Simulation summary

cubic PbSn3Cu2 in Pn-3m was studied in GGA-PBEsol, where its formation energy equals 0.06 eV/atom. Within TM, L21 Ni2MgSb is found to have a density of states within about 0.2 eV of the Fermi level of 0.419 states/eV per atom and a mean Fermi velocity of 6.323 10⁵ m/s. Within HSE, the (001) surface of orthorhombic MgK2H3F in Immm (13.3 Å slab) is found to have an ionization potential of 4.25 eV. Within SevenNet-l3i5+D3(BJ) (machine-learned potential), monoclinic Ag4Ca4Te4I3Cl in Cm (remark: doubtful: the cell and its end members may not have kept one structure) is found to have an energy of mixing from CaAgTeI and CaAgTeCl in the R-3m structure of 9.996 meV/atom. Iron incorporated on the manganese sublattice in cubic Mn4HfSc in F-43m (substitution level 1/16) was studied in GGA-PBEsol, where its density of states within about 0.4 eV of the Fermi level equals 1.173 states/eV per atom, its net spin moment of the cell equals 8.191 μB and its largest spin moment on one atom equals 1.393 μB. Within GGA-PBEsol, cubic In2Ni6N in Fm-3m is found to have a Poisson's ratio (Hill average) of 0.353, a longitudinal speed of sound in a polycrystal of 5.273 km/s, a transverse speed of sound in a polycrystal of 2.515 km/s and an elastic Debye temperature of 370.7 K. Within PET-OMat-S (machine-learned potential), the (10-10) surface of hexagonal InPd2Ce in P6_3/mmc (8.0 Å slab) is found to have a surface energy of 1.06 J/m2. Sr substituting for La in MgLaRhGe2 in I-4m2 (1 in 5) was studied in GGA-PBEsol, where its substitution energy equals 1.06 eV. In the lab, In0.5Ga0.5N (alloy, wurtzite, P63mc) shows a band gap of 1.75 eV (film, 295 K, optical absorption). Within HSE, silicon incorporated on the gallium sublattice (site 2 of 3) in monoclinic ordered In0.5Ga0.5N in Pm (substitution level 1/6) is found to have a theoretical widest gap near the Fermi level of 0.949 eV and a theoretical gap between filled and empty levels of 0.000 eV. cubic NbHfBa2O6 in Fm-3m was studied in GGA-PBEsol, where its volume equals 13.9 Å³/atom. rhombohedral AlGaIn2O6 in R-3 was studied in GGA-PBEsol, where its elastic constant C33 equals 211.2 GPa, its elastic constant C44 equals 73.16 GPa, its Poisson's ratio (Hill average) equals 0.268, its longitudinal speed of sound in a polycrystal equals 6.414 km/s, its transverse speed of sound in a polycrystal equals 3.610 km/s and its elastic Debye temperature equals 545.5 K. A neutral boron vacancy (site 2 of 4) in orthorhombic GaB4P4Sb in Imm2 (50-atom host supercell) was studied in r2SCAN+SOC, where its density of states within about 0.4 eV of the Fermi level equals 0.072 states/eV per atom.